Computed values

| compound | space group | case | functional | remark | result | observed |
|---|---|---|---|---|---|---|
| NbCoMo4 | Cmm2 | +2.4% biaxial strain in the (001) plane, other dimensions held | HISS | - | calculated E_gap 0.00 eV | - |
| ScCo2In | Fm-3m, #225 | - | hybrid DFT (HSE06) | - | average DOS within approximately ±0.2 eV of the Fermi level 0.143 states/eV per atom; G_VRH 105.5 GPa; Hill Young's modulus E_H 255.9 GPa; c11 272.4 GPa; c12 86.88 GPa; c44 114.9 GPa | - |
| Zn2SCl2 | P-3m1 | - | M06-SX | - | calculated E_g (direct) 3.604 eV | - |
| Si6CSn2Ge3 | C2, #5 | (001) plane strained biaxially by -0.8% | hybrid DFT (HSE06) | - | calculated E_gap 0.49 eV | - |
| Ta2Mo2CN | Imm2, #44 | - | DFT (r2SCAN) | - | average volume per atom 12.7 Å³/atom | - |
| BC8 Ge | - | - | Tersoff (force field) | - | average volume per atom 21.0 Å³/atom | Ge (Fd-3m): volume = 22.63 Å³/atom (diffraction) |
| HfPtGa | P63/mmc, #194 | - | hybrid DFT (HSE06) | - | calculated E_gap 0.00 eV | - |
| C40 CrSi2 | - | under biaxial strain of -1.5% in the (0001) plane, other dimensions fixed | DFT (r2SCAN) | - | calculated E_g (direct) 0.864 eV | unstrained CrSi2 (P6222): smallest direct gap = 0.67 eV (optical absorption) |
| C54 TiSi2 | Fddd, #70 | - | HSEsol | - | minimum optical phonon frequency ω_min at the Γ point (imaginary modes negative) 198.9 cm⁻¹ | - |
| Ca3GaO | Pm-3m, #221 | (001) plane strained biaxially by -1.6% | DFT (PBEsol) | doubtful: the k-mesh, or the interpolation on it, may be too coarse | total energy per atom referenced to zero strain 3.643 meV/atom; average in-plane stress (σ_xx + σ_yy)/2 (tensile > 0) -1.517 GPa | - |
| BaSrTe2 | R3m | - | DFT (PBEsol) | - | bulk modulus 33 GPa | - |
| MoAl | P4/mmm | - | SCAN | - | average DOS within approximately ±0.2 eV of the Fermi level 0.579 states/eV per atom; Fermi-surface average of v_F 7.479 10⁵ m/s | - |
| CsNaHgTe2 | I-4m2, #119 | - | DFT (r2SCAN) | - | electron band mass 0.14 m0 | - |
| WIr3 | Pm-3m, #221 | - | hybrid DFT (HSE06) | - | average DOS within approximately ±0.2 eV of the Fermi level 0.486 states/eV per atom; Fermi-surface average of v_F 5.898 10⁵ m/s | - |
| Ga5AlP4As2 | P3m1 | +1% uniaxial strain along [11-20] | GFN1-xTB (tight binding) | - | average volume per atom 24.0 Å³/atom | - |
| SiN2 | Pa-3, #205 | under uniaxial strain of +2% in the [111] direction | DFT (r2SCAN) | without LO-TO splitting | maximum zone-center phonon frequency (no LO-TO splitting) 1008 cm⁻¹ | - |
| Ti2GeN | P63/mmc, #194 | - | DFT (PBEsol) | - | c33 318.1 GPa; c44 134.4 GPa; Voigt-Reuss-Hill Poisson ratio ν_VRH 0.272; aggregate compressional wave velocity V_P 7.162 km s⁻¹; isotropic aggregate V_S 4.005 km s⁻¹; elastic-constant Debye temperature T_D 572.1 K | - |
| Ga2PN | P4/mmm, #123 | (001) plane strained biaxially by -2.4% | DFT (r2SCAN) | - | average volume per atom 12.9 Å³/atom | - |
| YTeI | P4/nmm, #129 | - | DFT (PBEsol) | - | formation energy per atom -1.25 eV per atom | - |
| KPtO6I | P312 | +1.5% biaxial strain in the (11-20) plane | DFT (r2SCAN) | - | total energy per atom referenced to zero strain 2.152 meV/atom; average in-plane stress (σ_xx + σ_yy)/2 (tensile > 0) 1.461 GPa | - |
| zinc-blende Si0.5Ge0.5 | F-43m, #216 | pressurized to 6 GPa | DFT (PBEsol) | - | calculated E_g (direct) 2.304 eV | - |
| HgSbP | P3m1, #156 | - | PET-OMAD-S (machine-learned potential) | - | c44 18.95 GPa; Voigt-Reuss-Hill Poisson ratio ν_VRH 0.351; aggregate compressional wave velocity V_P 2.715 km s⁻¹; isotropic aggregate V_S 1.302 km s⁻¹; elastic-constant Debye temperature T_D 152.9 K | - |
| Cu4Si | I4/m, #87 | - | optB88-vdW | - | formation energy per atom 0.00 eV per atom | - |
| Ag2LuGaSe2Te2 | C2, #5 | - | r2SCAN+D3(BJ)-ATM | - | average volume per atom 29.6 Å³/atom | - |
| YAu4Ag2 | I4/mmm, #139 | - | DFT (PBEsol) | - | bulk resistivity at room temperature 23.5 μΩ cm | - |
| NbRuN2 | Pmc21, #26 | - | DFT (PBEsol) | - | formation energy per atom -0.40 eV per atom | - |
| Hf2N2S | Immm, #71 | under uniaxial strain of -3.6% in the [010] direction | DFT (PBEsol) | - | distance from hafnium to the furthest atom in its first coordination sphere 2.124 Å; average transverse strain 1.160 % | - |
| ordered Mg0.2Cd0.4Hg0.4Te | R3m, #160 | - | DFT (r2SCAN) | - | formation energy per atom -0.51 eV per atom | - |
| Pb2CGe | P-4m2, #115 | - | PET-OMat-S (machine-learned potential) | - | G_VRH 20.47 GPa; Hill Young's modulus E_H 54.25 GPa; c11 72.83 GPa; c12 38.01 GPa; c13 43.78 GPa; c33 69.19 GPa | - |
| BaTiN2 | P4/nmm, #129 | - | DFT (PBEsol) | - | minimum optical phonon frequency ω_min at the Γ point (imaginary modes negative) 81.64 cm⁻¹ | - |
| Ba2TiTaO6 | Fm-3m, #225 | - | hybrid DFT (HSE06) | - | average volume per atom 13.1 Å³/atom | - |
| BaMn2Sn2 | I4/mmm | +0.75% shear strain between [100] and [001] | optB86b-vdW | - | calculated E_gap 0.00 eV | - |